Computed values

| formula | symmetry | system | method | calculated E$_{g}$ [eV] | measured |
|---|---|---|---|---|---|
| MoP$_{2}$ | Cmc2$_{1}$ | (100) facet, 6.2 Å slab | DFT-HSE06 | 0.00 | bulk MoP2 (orthorhombic Cmc21): band gap = 0 eV (metallic, no gap) |
| Hf$_{2}$RuSi$_{2}$ | C2/m | (010) facet, 4.0 Å slab | optB88-vdW | 0.00 | - |
| CrFe3Sb4 | P-3m1 | (10-10) surface, 6.8 Å film | HSEsol | 0.00 | - |
| IrPtSn$_{4}$ | P4/mmm | (101) facet, 7.4 Å slab | DFT-HSE06 | 0.00 | - |
| CaMgGa$_{3}$ | I$\bar{4}$m2 | (100) facet, 8.5 Å slab | r2SCAN-L | 0.00 | - |
| Sc$_{3}$Rh$_{2}$Al | P4/mmm | - | rev-vdW-DF2 | 0.00 | - |
| Ta$_{12}$Os$_{3}$Ru | I4/mmm | - | optB86b-vdW | 0.00 | - |
| Ag$_{6}$Al | I4/mmm | (101) facet, 8.7 Å slab | DFT-HSE06 | 0.00 | - |